## Ba1 Co1 O3 [Cmcm]
PBEsol+DMFT results
computed electronic band gap: 0.00 eV

## ordered SnS$_{0.4}$Se$_{1.6}$ [C2/m], 2D sheet, 2-layer stack
HSE06+D3 results
computed electronic band gap: 1.57 eV
experiment: bulk SnS0.4Se1.6 (alloy, P-3m1): band gap 1.41 eV (300 K, piezoreflectance)

## YC [C2/m], (010) surface, 7.0 Å film
HSE12s results
computed electronic band gap: 0.00 eV

## Zr5TiSn2 [Pm]
r2SCAN results
computed electronic band gap: 0.00 eV

## Ga1 Ru1 Sr1(101) surface [P4/nmm], thickness t = 3.8 Å
HSE06 results
computed electronic band gap: 0.00 eV

## F3 In2(010) surface [C2/m], thickness t = 4.3 Å
HSE06 results
computed electronic band gap: 2.88 eV

## ordered Hf$_{0.75}$Ti$_{0.25}$RhSi [Pm]
r2SCAN results
computed electronic band gap: 0.00 eV

## TmFe4Si2 [P42/mnm]
HSE06 results
computed electronic band gap: 0.00 eV

## ZrTi2WC4 [C2/m]
HSE06 results
computed electronic band gap: 0.00 eV

## Ag4 Al3 Cu1(110) surface [P2/m], thickness t = 9.8 Å
HSEsol results
computed electronic band gap: 0.00 eV

## Ag2 Br2 Cl3 Cs3(100) surface [I4/mmm], thickness t = 10.2 Å
HSE06 results
computed electronic band gap: 3.48 eV

## Cs2 Te3(100) surface [Immm], thickness t = 6.6 Å
LAK results
computed electronic band gap: 0.00 eV

## Al1 Ba1 Cu2 [R$\bar{3}$m]
HSE12 results
computed electronic band gap: 0.00 eV

## Ga2STe2 [Cm]
r2SCAN results
computed electronic band gap: 1.84 eV

## Mo2 V7(100) surface [C2/m], thickness t = 4.5 Å
HSE06 results
computed electronic band gap: 0.00 eV

## As2 Ca1 Y2(100) surface [P4/mbm], thickness t = 7.8 Å
HSE06 results
computed electronic band gap: 0.25 eV

## Ni3 Pd1 Pt2(11$\bar{2}$0) surface [P3m1], thickness t = 5.3 Å
HSE06 results
computed electronic band gap: 0.00 eV

## Ti1 V2(110) surface [I4/mmm], thickness t = 10.7 Å
PBEsol results
computed electronic band gap: 0.00 eV

## Sb1 Th1, thin film exposing the (110) face, thickness of about 11 Å, with substitution of the outermost Th by Gd
HSE06 results
computed electronic band gap: 0.00 eV

## MgPt2In [I4/mmm], (100) surface, 6.2 Å film
PBEsol results
computed electronic band gap: 0.00 eV

## ordered Sn$_{0.5}$Ge$_{0.5}$Se$_{0.5}$Te$_{0.5}$(010) surface [R3m], thickness t = 4.2 Å
HSE06 results
computed electronic band gap: 1.30 eV

## Pt5 Zn1(110) surface [P4/mmm], thickness t = 9.7 Å
HSE06 results
computed electronic band gap: 0.00 eV

## V3PtN [C2/m], (100) surface, 4.4 Å film
r2SCAN+SOC results
computed electronic band gap: 0.00 eV

## O6 Pt1 Ra2 Sr1(110) surface [Fm$\bar{3}$m], thickness t = 9.1 Å
PBEsol results
computed electronic band gap: 0.00 eV

## Ag2 Ba1 Hf1 Se4(001) surface [I222], thickness t = 4.2 Å
GW (G0W0 from r2SCAN) results
computed electronic band gap: 4.65 eV

## Cd2 Mg1 S3, thin film exposing the (10$\bar{1}$0) face, approximately 10 Å thick, {211} in cubic notation, with mercury replacing the outermost cadmium
HSE06 results
computed electronic band gap: 1.24 eV

## Ca2 Co1 Mg1 Rh1 [C2/c]
HISS results
computed electronic band gap: 0.00 eV

## Al2 Co2 Cu1 [Fmmm]
PBEsol results
computed electronic band gap: 0.00 eV

## N3 Sc1 Zr2, thin film exposing the (10$\bar{1}$0) face, approximately 11 Å thick, {211} in cubic notation, with carbon replacing the outermost nitrogen
BEEF-vdW results
computed electronic band gap: 0.00 eV

## Cu3 S8 Ti3 [R$\bar{3}$m]
LDA results
computed electronic band gap: 0.00 eV

## Al1 Ir3 V2(110) surface [P4/mmm], thickness t = 5.9 Å
HSE06 results
computed electronic band gap: 0.00 eV

## IrCoNiAl3 [Amm2], (010) surface, 6.2 Å film
HSE06 results
computed electronic band gap: 0.00 eV